[r2SCAN+D3(BJ)] YCl (Pm-3m): cell volume per atom = 20.2 Å³/atom
[r2SCAN] Ni2Cu3Al3 (C2/m), -1.5% biaxial strain in the (010) plane: cell volume per atom = 12.0 Å³/atom
[GFN1-xTB (tight binding)] ordered Ge0.125Sn0.875 (P-43m): cell volume per atom = 32.7 Å³/atom
[PBE+D3(BJ)] ordered In2S1.5Te1.5 (Cm), biaxial ε_∥ = -2%, (100) plane: cell volume per atom = 26.3 Å³/atom
[SCAN] Li6CTe (P-6m2): cell volume per atom = 15.4 Å³/atom
[rev-vdW-DF2] MgGeO2 (Cmc21), -0.75% [010] uniaxial strain: cell volume per atom = 12.0 Å³/atom
[r2SCAN+D3(BJ)] Ag3AuCl4 (P-43m): cell volume per atom = 26.4 Å³/atom
[MACE-MPA-0 (machine-learned potential)] antifluorite K2ReBr6, biaxial ε_∥ = -2%, (111) plane (remark: not the ground state): cell volume per atom = 33.3 Å³/atom; vs experiment: unstrained K2ReBr6 (Fm-3m): volume = 31.65 Å³/atom (diffraction)